DFT results

r²SCAN predicts that cubic CGaTi3 (space group Pm-3m, #221) has a lattice parameter a of 4.146 Å, a theoretical density of 5.250 g/cc, an avg. NN distance r_NN of 2.245 Å, a shortest Ti–X distance (X in the first shell) of 2.073 Å and a maximum first-shell bond length around titanium of 2.073 Å.

GGA-PBEsol gives NpAsTe (space group P4/nmm) a lattice parameter a of 4.055 Å, a c of 8.694 Å, a theoretical density of 10.21 g/cc and an avg. NN distance r_NN of 2.965 Å. As measured, NpAsTe (P4/nmm) has a = 4.23, c = 8.982 Å (ZrSiS type).

r²SCAN+D3(BJ) gives C7H8S (space group P21) a lattice parameter a of 5.492 Å, a unit-cell edge length b of 4.827 Å, a c of 12.44 Å, a theoretical density of 1.260 g/cc, an avg. NN distance r_NN of 1.137 Å and an angle β between the conventional lattice vectors a and c of 96.94 °.

r²SCAN+rVV10 gives monoclinic C4F4N4SSe3Sn4 (space group Pm, #6) a lattice parameter a of 7.684 Å, a unit-cell edge length b of 4.302 Å, a c of 12.18 Å, a theoretical density of 3.810 g/cc, an avg. NN distance r_NN of 1.708 Å and an angle β between the conventional lattice vectors a and c of 90.22 °.

r²SCAN+rVV10 predicts that C14H14NiO16 (space group P-1) has a lattice parameter a of 5.093 Å, a unit-cell edge length b of 5.718 Å, a c of 14.29 Å, a theoretical density of 2.036 g/cc and an avg. NN distance r_NN of 1.156 Å.

GGA-PBEsol predicts that tetragonal CuNpOP (space group P4/nmm, #129) has a lattice parameter a of 3.711 Å, a c of 8.063 Å, a theoretical density of 10.40 g/cc and an avg. NN distance r_NN of 2.304 Å. Experimentally, it has a = 3.773, c = 8.189 Å (100 K, diffraction).

r²SCAN predicts that orthorhombic AlO4W (space group Cmmm, #65) (+0.75% biaxial strain in the (001) plane) has a lattice parameter a of 6.380 Å, a unit-cell edge length b of 6.685 Å, a c of 2.814 Å, a theoretical density of 7.604 g/cc, an avg. NN distance r_NN of 1.905 Å and a shortest W–X distance (X in the first shell) of 1.915 Å. Measurements on unstrained AlO4W (C2/m) find a density of 7.69 g/cm³ (single crystal).

GGA-PBEsol predicts that trigonal CdPbS3Sn (space group P3m1, #156) has a lattice parameter a of 4.033 Å, a c of 9.799 Å, a theoretical density of 6.430 g/cc and an avg. NN distance r_NN of 2.811 Å.